Simulation summary

Br2CaSb2 [R-3m] was studied in r²SCAN with independent particles and rev-vdW-DF2's gap, where its electronic contribution to the relative permittivity at the independent-particle level equals 7.70 and its polarization-dependent absorption edge shift equals 0.14 eV.

Within r²SCAN+D4, lutetium oxide iodide (LuOI) [P4/nmm] is found to have a calculated direct gap Eg^dir of 4.09 eV.

B2H2Na2O5 [P2/c] was studied in HSE06, where its calculated direct gap Eg^dir equals 6.39 eV, its mass per unit volume equals 2.27 g/cm3 and its energy relative to the most stable decomposition products equals 45 meV/atom.

Within r²SCAN, of the electrons alone, at long wavelengths, sodium lithium sulfate (NaLiSO4) [P2_12_12_1] is found to have an optical index n of 1.486 and an optical anisotropy Δn of 0.040. As measured, NaLiSO4 (P31c) has a refractive index of 1.495 (powder, at 589 nm, along c, grain immersion in white light).